Computed values

formula, space group, functional, calculated band gap [eV], experiment
Sr5O(PO4)3, P6_3/m, HSE06, 3.28, -
ordered Na0.75Li0.25AlTe2, P-4, G0W0 with spin-orbit coupling, 3.71, -
AgGaSeS, Cc, HSE06, 1.78, "AgGaSeS (alloy, I-42d): band gap 2.33 eV (nanostructure, UV-vis absorption edge extrapolation)"
Y4TaN5, I4, r2SCAN, 0.00, -
Ag8In8SbTe7S7I, P1, HSEsol, 0.88, -
W7ReSi4, P4/mmm, r2SCAN, 0.00, -
CuAl5O8, P4_332, HSE06 with spin-orbit coupling, 3.22, -
V2Mo2O11, Pmmn, HSE06, 2.78, -
Ba2Ca(O2)3, C2/c, HSE06, 3.89, -
PbSe2O5, C2/c, r2SCAN+rVV10, 2.95, -
PbLa7GaAl7O24, P1, r2SCANh, 1.76, -
CsIn2Te4, P-1, HSE06, 1.61, -
Co2Zn, P43212, r2SCAN, 0.00, -
(AsH3)(H2S)7(As4S4)4, P1, HSE06, 2.77, -
Zn2Ga2O5, P6_3/mmc, HSE06, 3.04, -
Ca2NiCu2, Cmcm, r2SCAN, 0.00, -
RaHfN2, R-3m, r2SCAN+rVV10, 0.00, -
Rb3BiSe3, R3m, HSE06, 2.25, -
AgScSCl2, P2_1/m, HSE06, 3.05, -
YPd5Hg2, I4/mmm, LDA, 0.00, -
Sr8AgIn14SbSe16S16, Pm, HSEsol, 1.36, -
NaSrSiTe3, C2/m, HSE06, 2.70, -
Cu3Ta4O12, Immm, HSE06, 0.44, -
Al3SbI6, P2_1, HSE06, 3.34, -
BaAgTeF, P4/nmm, r2SCAN+rVV10, 2.09, -
CdCN2, R-3m, HSEsol, 3.61, -
Li12Nb4O15(O2), Cm, HSE06, 5.20, -
AlSiCN, P3m1, r2SCAN+rVV10, 3.52, -
Ca8Pa7TeF48, Fm-3m, PBEsol, 0.65, -
In4SnSe2S6, Cm, HSE06, 1.13, -
MnInReO7, P-3, r2SCAN+U+rVV10, 2.27, -
wurtzite-derived Zn3MoN4, -, HSE06, 3.28, -